NEVPT2 run on Mg3S4Zn (#215) finished: Co²⁺ ⁴A_2 → ⁴T_1(F) transition energy = 0.788 eV, Co²⁺ ⁴T_1(P) band position = 2.33 eV
r2SCAN run on BSi3Ta5 (#193), (0001) slab finished: workfunction = 3.63 eV
r²SCAN+rVV10 run on IrNi2Sc3 (#123), (103) slab, no spin finished: E_surf = 1.80 J/m2
r2SCAN run on Cu2MgGeSe4 (Pmn21) finished: cell volume per atom = 22.6 Å³/atom
GW (G0W0@r²SCAN) run on cubic barium metastannate, start: r²SCAN finished: theoretical band gap = 3.11 eV; vs experiment: band gap 2.95 eV (cubic perovskite, single crystal, optical transmission)
r²SCAN+rVV10 run on S7Sc5 (#12) finished: net spin moment = 0.00 μB per atom
r2SCAN run on Al5Au2Sr (#71) finished: net spin moment = 0.00 μB per atom
HSE06 run on Ba2O5Sc2 (#12) finished: theoretical band gap = 5.20 eV